Formula & Space group & Case & lab value & Theory & Remark & Result \\
\hline
Sb$_{2}$Se$_{3}$ (antimony selenide) & #62 & isolated sheet, 2 layers & Sb2Se3 (Pnma): electron affinity = 4.15 eV & BLYP+D3 & - & electron affinity 4.26 eV \\
YSc$_{2}$InN$_{4}$ & #119 & $\mathrm{N_{i}}^{0}$ center, 32-atom cell & - & GGA-PBE & - & largest shift of a host atom 0.702 Å \\
Mo$_{2}$S$_{2}$SeTe & #156 & $\mathrm{Al_{Mo}}$ center (site 4 of 4), 1 in 12 & - & r²SCAN & doubtful: it includes the strain energy of another functional's geometry & substitution energy 2.34 eV \\
HfWN$_{2}$(10-10) surface & #164 & 5.0 Å film & - & SevenNet-0 (machine-learned potential) & - & surface energy 0.58 J/m² \\
Al$_{5}$InGa$_{2}$P$_{2}$As$_{6}$ & #6 & - & - & PET-OMat-S (machine-learned potential) & - & formation energy -0.43 eV per atom \\
Al4GeO8 & C2/m & - & - & PET-MAD-S 1.6+D3(BJ) (machine-learned potential) & - & volume 9.8 Å³ per atom \\
NiGa2S4 & - & In substituting for Ga in a sheet, 1 in 8 & - & GGA-PBE & not the ground state & net spin moment of the cell 8 μB; largest spin moment on one atom 1.298 μB \\
wolframite-type scandium tantalate(001) surface & - & 10.3 Å film & - & GGA-PBE & - & mean distance to the nearest neighbour 1.941 Å; distance between the film's outermost nuclei 9.417 Å; shortest distance between two atoms 1.849 Å \\
CdGe2Li2Si & R3m, No. 160 & - & - & PET-OMat-S (machine-learned potential) & - & lowest optical phonon at the zone centre (negative if imaginary) 49.04 cm⁻¹ \\
BaMgSi(100) surface & #129 & 4.6 Å film & - & GGA-PBEsol & - & calculated band gap 0.38 eV \\
rutile vanadium dioxide & #136 & $\mathrm{Ge_{V}}$ center, 1 in 8 & - & GGA-PBEsol & - & lattice constant a 4.523 Å; lattice constant c 2.828 Å; mean distance from the doped site to its 6 nearest neighbours 1.901 Å; change in volume per atom 0.167 % \\
Na3PS4 & I-43m & (001) surface, 6.9 Å film & - & PET-OMat-S+D3(BJ) (machine-learned potential) & - & surface energy 0.47 J/m² \\
YCuAs$_{2}$ & #129 & - & volume = 18.67 Å³/atom (293 K, diffraction) & SevenNet-0 (machine-learned potential) & - & volume 19.0 Å³ per atom \\
δ1-molybdenum mononitride(11-20) surface & - & 7.2 Å film & - & GGA-PBE & - & mean distance to the nearest neighbour 2.120 Å; distance between the film's outermost nuclei 5.611 Å; shortest distance between two atoms 2.067 Å \\
Ta$_{2}$VN$_{3}$(10-11) surface & #189 & 4.8 Å film & - & GGA-PBEsol & - & electron affinity 4.00 eV \\
zinc-blende BP & F-43m & neutral B vacancy, 54-atom cell & undoped BP (F-43m): band gap = 2.1 eV & HSE03 & doubtful: the moment doesn't fit the electron count, so bands are partly filled on this k-mesh & calculated widest gap near the Fermi level 0.625 eV; calculated gap between filled and empty levels 0.000 eV; net spin moment of the cell 1.25 μB; largest spin moment on one atom 0.123 μB \\
MnBi$_{2}$Te$_{4}$ & - & $\mathrm{Sn_{Bi}}$ center in a sheet, 12.5% Sn & - & GGA-PBEsol & doubtful & work function 4.55 eV \\
ScInN2 & P3m1 & - & - & PET-OMAD-S (machine-learned potential) & without LO-TO splitting & highest zone-center phonon frequency 574 cm⁻¹ \\
CuPt-ordered In$_{0.5}$Ga$_{0.5}$P & #160 & $\mathrm{Pb_{Ga}}$ center, under +1.5% of biaxial strain in the (0001) plane ({111} on the underlying cubic axes), 25% Pb & - & GGA-PBE & - & lattice constant a 4.114 Å; lattice constant c 20.12 Å; mean distance from the doped site to its 4 nearest neighbours 2.685 Å; change in volume per atom 1.707 % \\
AlBP$_{2}$ & #115 & $\mathrm{B_{i}}^{0}$ center, 32-atom cell & - & GGA-PBEsol & - & net spin moment of the cell 1 μB; largest spin moment on one atom 0.116 μB \\
4H-silicon carbide(10-10) surface & - & 5.3 Å film, hydrogen-capped & - & PET-OMAD-S (machine-learned potential) & - & surface energy relative to the bulk and H2 molecules -0.030 J/m² \\
HfMoO$_{5}$(010) surface & #8 & 3.8 Å film & - & HSE06@PBE & doubtful: the cells may differ in a second way, such as a distortion that only some of them made, so their differences needn't come from the stated change & calculated smallest direct gap 4.543 eV \\
Pt6SiGe3 & C2/m & - & - & GGA-PBEsol & - & formation energy -0.51 eV per atom \\
LaY$_{2}$LuO$_{6}$(11-20) surface & #156 & 5.5 Å film & - & GGA-PBEsol & - & calculated band gap 2.63 eV \\
ordered In$_{0.5}$Ga$_{0.5}$S & #160 & - & - & PET-OMAD-S+D3(BJ) (machine-learned potential) & - & bulk modulus 40 GPa \\
GaAl$_{2}$P$_{2}$As(010) surface & #44 & 7.8 Å film & - & GGA-PBEsol & - & calculated band gap 1.08 eV \\
FeB-type titanium monosilicide(100) surface & - & 16.3 Å film & - & PET-OMat-S (machine-learned potential) & - & surface energy 2.27 J/m² \\
NaCl-type barium sulfide(001) surface & - & 9.6 Å film & bulk BaS (rock salt, Fm-3m): band gap = 3.78 eV (indirect) & HSE06@PBE & - & calculated band gap 3.11 eV \\
ordered Ga$_{0.25}$Al$_{0.75}$N(010) surface & #8 & 7.9 Å film & Ga0.25Al0.75N (alloy, wurtzite, P63mc): band gap = 5.25 eV (film, 300 K, deep-UV photoluminescence) & HSE06@PBE & - & calculated smallest direct gap 3.621 eV \\
alpha-quartz SiO2 & P3221 & (0001) surface, 12.7 Å film & SiO2 (amorphous): ionisation energy = 9.4 eV & HSE06@PBE & - & ionization potential 9.73 eV \\
Na$_{3}$AgIn$_{2}$ & #227 & $\mathrm{Na_{In}}^{0}$ center, 24-atom cell, from the pure elements & - & SevenNet-0 (machine-learned potential) & - & formation energy 0.51 eV \\
Ga3AlIn2N6 & P31m & (10-10) surface, 9.9 Å film & - & PBE+D3(BJ) & doubtful: it includes the strain energy of another functional's geometry & surface energy 1.78 J/m² \\